When Cu$_2$WO$_4$ (P$\bar{1}$, #2) is calculated with HSE06, the computed direct band gap is 2.35 eV. Measurements on Cu2WO4 (P1) find a band gap of 1.97 eV (powder, diffuse reflectance).